DFT results

[RPBE] (0001)-oriented Ru: work function = 4.84 eV
[DFT (r2SCAN)] Si (Fd-3m), (110) surface, 19.2 Å slab, relaxed in the 1×1 cell, cut between atomic planes 1.92 Å apart: work function = 5.17 eV [measured: Si (phase not stated): work function = 4.85 eV (clean surface in vacuum)]
[RPBE on rescaled PBEsol geometries] cubic titanium mononitride (TiN) (Fm-3m), (223) face, unreconstructed vicinal with (111) terraces ending in N, minimum-energy edge termination in PBEsol with chemical potentials halfway between their limits, least coordinated site 3-coordinate N, 0.33 N missing per repeat compared with bulk and terraces (remark: not checked against measurements): work function = 5.80 eV [measured: TiN (Fm-3m): work function = 4.6 eV]
[optB88-vdW//rev-vdW-DF2] cubic platinum dialuminide (PtAl₂) (Fm-3m), (210) face, outer planes as cut: Pt/Al2/Pt/Al2 at depths of 0.0/0.7/1.3/2.0 Å (remark: not checked against measurements): work function = 4.56 eV
[RPBE on rescaled PBEsol geometries] cubic ruthenium aluminide (RuAl) (Pm-3m), (501) face, unreconstructed, vicinal to Al-ended (100), lowest-energy edge termination in PBEsol at midway chemical potentials, whose least coordinated atom is Al with 6 neighbours, with 0.5 more Al atoms per period than the crystal and its terraces would have (remark: not checked against measurements): work function = 3.51 eV
[RPBE on rescaled PBEsol geometries] cubic elemental silver (Ag) (Fm-3m), (557) face, off-cut from (111), not reconstructed (remark: not checked against measurements): work function = 4.11 eV [measured: Ag (Fm-3m): work function = 4.6 eV (electrode layer, UPS)]
[RPBE] Mo(110) surface alloy with 25 at.% Ag in the outermost layer (remark: the added element's arrangement is assumed): work function = 4.46 eV
[DFT (r2SCAN)] cubic aluminum (Al) (Fm-3m), (111) cleavage through a layer of substitutional Mg on Al sites, Mg at the cleaved surface after relaxation, Mg areal density 3.63 nm⁻², i.e. 1 per 4 in-plane primitive cells, uncharged cell, interlayer spacing 2.30 Å at the cut: work function (of the face with Mg) = 3.81 eV
[optB88-vdW//rev-vdW-DF2] hexagonal WAl₅ (P6₃22), (10-12) face, outer planes as cut: Al2/AlW/Al2/Al2 at depths of 0.0/0.5/1.0/1.5 Å (remark: not checked against measurements): work function = 4.55 eV
[LDA on rescaled PBEsol geometries] cobalt disilicide (CoSi₂), (110) face, fluorite-type, no reconstruction, stepped surface with (111) terraces ending in a full Si-Co-Si layer, edge termination ranked third in stability by PBEsol at the midpoint of the chemical potential range, minimum coordination number 4 (on Co), Si-deficient by 1 atom per period with respect to the crystal and its terraces (remark: not checked against measurements): work function = 4.68 eV
[RPBE on rescaled PBEsol geometries] cubic iridium (Ir) (Fm-3m), (331) face, off-cut from (111), not reconstructed (remark: not checked against measurements): work function = 4.94 eV [measured: Ir (phase not stated): work function = 5.4 eV (zero-temperature intercept of linear fit in T)]
[optB88-vdW//rev-vdW-DF2] Rh2Si (Pnma), (102) surface, outer planes as cut: Rh/Rh/Si/Si at depths of 0.0/0.5/0.7/0.9 Å, axes: 5.5 × 3.9 × 7.4 Å (remark: not checked against measurements): work function = 4.97 eV
[r2SCAN+rVV10//rev-vdW-DF2] ZrSi2 (Cmcm), (021) surface, outer planes as cut: Si/Zr/Zr/Si at depths of 0.0/0.7/0.9/1.6 Å, axes: 3.7 × 14.8 × 3.7 Å (remark: not checked against measurements): work function = 3.93 eV [measured: ZrSi2 (Cmcm): work function = 3.9 eV]
[optB88-vdW//rev-vdW-DF2] cubic nickel disilicide (NiSi₂) (Fm-3m), (331) face, outer planes as cut: Ni/Si/Si/Ni at depths of 0.0/0.3/0.9/1.2 Å (remark: not checked against measurements): work function = 4.86 eV [measured: NiSi2 (Fm-3m): work function = 5.03 eV]
[PBEsol on r2SCAN+rVV10 geometries] bare WC(0001), ending in W: work function = 5.04 eV
[RPBE//rev-vdW-DF2] tetragonal niobium trialuminide (NbAl₃) (I4/mmm), (101) face, outer planes as cut: Al/Al/Nb/Al at depths of 0.0/0.9/1.8/2.6 Å, axes: 3.8 × 3.8 × 8.6 Å (remark: not checked against measurements): work function = 3.75 eV
[rev-vdW-DF2] monoclinic CuAl (C2/m), (100) face, outer planes as cut: Al/Cu/Cu/Al at depths of 0.0/0.9/1.0/1.9 Å, axes: 12.1 × 4.1 × 6.9 Å (remark: not checked against measurements): work function = 4.30 eV
[rev-vdW-DF2] tetragonal copper dialuminide (CuAl₂) (I4/mcm), (101) face, outer planes as cut: Cu/Al/Al/Cu at depths of 0.0/0.3/1.5/1.9 Å, axes: 6.0 × 6.0 × 4.9 Å (remark: not checked against measurements): work function = 4.42 eV
[RPBE] (0001)-oriented Hf (remark: the slab's magnetism may be an artefact): work function = 4.19 eV
[RPBE//rev-vdW-DF2] hexagonal vanadium disilicide (VSi₂) (P6₂22), (10-13) face, outer planes as cut: Si/Si2/V/Si2 at depths of 0.0/0.3/0.6/0.9 Å (remark: not checked against measurements): work function = 4.61 eV [measured: VSi2 (P6222): work function = 3.2 eV (298 K)]
[RPBE] Co(0001) surface alloy with 25 at.% Pt in the outermost layer (remark: the added element's arrangement is assumed): work function = 4.93 eV
[rev-vdW-DF2] TiSi (Pnma), (111) surface, outer planes as cut: Ti/Si/Ti/Si at depths of 0.0/0.3/0.4/1.0 Å, axes: 6.5 × 3.6 × 5.0 Å (remark: not checked against measurements): work function = 3.95 eV
[r2SCAN+rVV10//rev-vdW-DF2] Pt2Si (I4/mmm), (211) surface, outer planes as cut: Pt/Si/Pt/Pt at depths of 0.0/0.4/0.8/1.7 Å, axes: 4.0 × 4.0 × 6.0 Å (remark: not checked against measurements): work function = 4.94 eV [measured: Pt2Si (I4/mmm): work function = 5.17 eV (photoemission in ultrahigh vacuum)]
[rev-vdW-DF2] Al3Sc (Pm-3m), (110) surface, outer planes as cut: AlSc/Al2/AlSc/Al2 at depths of 0.0/1.4/2.9/4.3 Å (remark: not checked against measurements): work function = 3.83 eV